* ZnSiO₃ (zinc metasilicate) (space group R32, No. 155): PBEsol ε(0) 17.3
* Ti2N2O (space group Cmc21), -2% uniaxial strain along [001]: PBE lattice constant a 10.14 Å, b-axis lattice constant 6.096 Å, c 5.354 Å, density ρ 2.805 g/cm^3, mean nearest-neighbor separation 1.857 Å, shortest center-to-vertex distance in the N coordination polyhedron 1.905 Å
* ScAlO₃ (scandium aluminate) (space group Cm, No. 8): PBEsol formation energy from the elements -3.22 eV/atom
* intermetallic Y₆PtNi₁₂Au₄ (space group Im-3m, No. 229): PBE net magnetization 0.00 μB/atom
* rubidium copper telluride RbCu₄Te₃ (space group P4/mmm, No. 123), under biaxial strain of +4.5% in the (001) plane: PET-MAD-S 1.6 (machine-learned potential) E_strain 11.42 meV atom⁻¹, mean in-plane normal stress in the tension-positive convention 1.532 GPa
* orthorhombic La₂TiO₅, uniaxial strain ε = -3% along [100]: PBE lattice constant a 10.73 Å, b-axis lattice constant 3.955 Å, c 11.71 Å, density ρ 5.425 g/cm^3, mean nearest-neighbor separation 2.079 Å, shortest center-to-vertex distance in the La coordination polyhedron 2.392 Å; vs observed: La2TiO5 (Pnma): a = 11.009, b = 3.943, c = 11.406 Å (diffraction, on the paper's own axes); unstrained La2TiO5 (Pnma): density = 5500 kg/m³
* AgGaTe2 (space group I-42d): PBEsol mean nearest-neighbor separation 2.667 Å, lattice constant a 6.289 Å, c 12.14 Å, mean bond length between the Te site and its 4 nearest neighbours 2.693 Å; vs observed: a = 6.301, c = 11.96 Å (chalcopyrite, 298 K)
* zirconium cobalt phosphide ZrCoP (space group P-62m, No. 189): SevenNet-l3i5 (machine-learned potential) formation energy from the elements -1.08 eV/atom
* SiGe (space group P3m1), +2.25% shear strain between [1-100] and [0001]: PBEsol (remark: doubtful: the gap is so narrow that the bands may be inverted) hole effective mass mh* harmonically averaged over directions 0.135 m_0
* tungsten niobium rhenium sulfide WNb₂ReS₈ (space group Pmm2, No. 25): r2SCAN+rVV10 electronic density of states near the Fermi level (within about 0.4 eV) 0.251 states/eV per atom
* Nowotny–Juza lithium zinc nitride: PW91 (remark: without LO-TO splitting) top zone-centre optical mode 462 cm^-1
* Cd₄Hg₂SeTe₅ (space group P3m1, No. 156), under biaxial strain of -2.4% in the (0001) plane: Stillinger-Weber (force field) cell volume per atom 31.9 Å3/atom
* Ti3Ru5RhAl3 (space group P4mm): LDA electronic density of states near the Fermi level (within about 0.4 eV) 0.452 states/eV per atom
* intermetallic Cu₂Pt (space group R32, No. 155): vdW-DF cell volume per atom 14.2 Å3/atom
* barium molybdenum sulfide BaMoS₄ (space group I4₁/a, No. 88), uniaxial strain ε = -1% along [001]: TPSS hole effective mass mh* harmonically averaged over directions 1.280 m_0
* calcium zinc oxide Ca₄ZnO₅ (space group I4/m, No. 87): rigid-ion Morse (force field) frequency of the lowest Γ-point optical mode (negative values denote imaginary frequencies) -146.9 cm^-1
* InPN₂ (space group P3m1, No. 156): PBEsol formation energy from the elements 0.22 eV/atom
* potassium lithium lutetium chloride K₂LiLuCl₆ (space group R-3m, No. 166): WC hole effective mass mh* harmonically averaged over directions 1.614 m_0
* Ti2Cl3I3 (space group Pm), +2.25% uniaxial strain along [010], other dimensions held: vdW-DF-cx net magnetization 0.00 μB/atom
* barium manganese nickel fluoride Ba₂Mn₂NiF₁₀ (space group C2/m, No. 12): PBE+U maximum site-projected spin moment 4.670 μ_B
* β-lithium metatitanate, +2% biaxial strain in (100), no Poisson relaxation: PBE (remark: doubtful) electron effective mass 1.88 m_0
* Cd₂AsI, 2D sheet: PBE mean nearest-neighbor separation 2.709 Å, geometric thickness (center to center of the outermost atoms) 4.138 Å, lattice constant a 4.554 Å, mean bond length between the I site and its 3 nearest neighbours 3.045 Å
* iron niobium vanadium oxide FeNb₂VO₈ (space group Imm2, No. 44): PBE+U net magnetization 0.25 μB/atom
* D023 MnPd₃, FM spin arrangement: PW91 maximum site-projected spin moment 4.008 μ_B; vs observed: MnPd3 (long-period Cu3Au-type superlattice, I4/mmm): ordered moment = 4.1 μB (powder, for Mn, neutron diffraction)